CuAuCa<sub>2</sub>P<sub>2</sub> in P-6m2, no. 187
functional: vdW-DF2
cell volume per atom: 22 Å3/atom

ZnNi<sub>2</sub>Sb in Fm-3m, no. 225
functional: MACE-MPA-0 (machine-learned potential)
cell volume per atom: 14 Å3/atom

beta-GaN
functional: PET-OMAD-S (machine-learned potential)
cell volume per atom: 11 Å3/atom
expt.: GaN (P63mc): volume 11.52 Å³/atom (diffraction)

Mg<sub>2</sub>RbBO<sub>3</sub>Br<sub>2</sub> in R32, no. 155
functional: r2SCAN
cell volume per atom: 24 Å3/atom

In<sub>2</sub>BiSbTe<sub>6</sub> in Pm, no. 6
functional: SCAN+rVV10
cell volume per atom: 32 Å3/atom

GaNi<sub>2</sub>V in Fm-3m, no. 225
functional: PET-OMat-S (machine-learned potential)
cell volume per atom: 12 Å3/atom
expt.: volume 12.23 Å³/atom (diffraction)

KYSSe in R3m
functional: MACE-MPA-0 (machine-learned potential)
cell volume per atom: 28 Å3/atom

VWTiC<sub>3</sub> in P3m1, no. 156, (10-10) plane strained biaxially by -0.5%
functional: PET-OMAD-S (machine-learned potential)
cell volume per atom: 10 Å3/atom

LaAuGa6 in P4/mmm
functional: PET-OMAD-S (machine-learned potential)
cell volume per atom: 19 Å3/atom

1T-NbTe<sub>2</sub>
functional: optB86b-vdW
cell volume per atom: 27 Å3/atom
expt.: NbTe2 (C2/m): volume 26.20 Å³/atom (diffraction)

RhTiSc in P-62m, no. 189
functional: PBEsol
cell volume per atom: 18 Å3/atom

CoNi3Al8 in Pm-3m
functional: PET-OMat-S (machine-learned potential)
cell volume per atom: 15 Å3/atom

IrPS in P213, +3.6% uniaxial strain along [001]
functional: r2SCAN
cell volume per atom: 16 Å3/atom

GaHg<sub>2</sub>CuS<sub>4</sub> in I-42m, no. 121
functional: r2SCAN
cell volume per atom: 22 Å3/atom

ScLuB<sub>4</sub> in Pmmm, no. 47
functional: LDA
cell volume per atom: 10 Å3/atom

In<sub>3</sub>Ru<sub>2</sub>Ta<sub>3</sub> in P-62m, no. 189
functional: LDA
cell volume per atom: 17 Å3/atom

LuOF in P21/c
functional: r2SCAN+D4
cell volume per atom: 13 Å3/atom

LiPt<sub>2</sub>B in P-3m1, no. 164
functional: HSE12s
cell volume per atom: 13 Å3/atom

Ga<sub>2</sub>Zr<sub>6</sub>P in P-62m, no. 189
functional: r2SCAN+D3(BJ)
cell volume per atom: 20 Å3/atom

ordered LaAuZn<sub>2</sub>In<sub>0.5</sub>Ga<sub>0.5</sub> in C222, no. 21
functional: SevenNet-0 (machine-learned potential)
cell volume per atom: 21 Å3/atom

MgSiO3 in R32
functional: PBEsol
cell volume per atom: 9 Å3/atom
expt.: MgSiO3 (Pbca): volume 10.39 Å³/atom (diffraction)

ordered In<sub>0.5</sub>Al<sub>0.5</sub>As<sub>0.75</sub>Sb<sub>0.25</sub> in R3m, no. 160
functional: PBEsol
cell volume per atom: 27 Å3/atom

L12 Cu<sub>3</sub>Pd in Pm-3m, no. 221
functional: optB88-vdW
cell volume per atom: 13 Å3/atom
expt.: volume 12.56 Å³/atom (diffraction)

In<sub>4</sub>LaCa in Imm2, no. 44, -1% strain applied along the [100] axis
functional: BEEF-vdW
cell volume per atom: 29 Å3/atom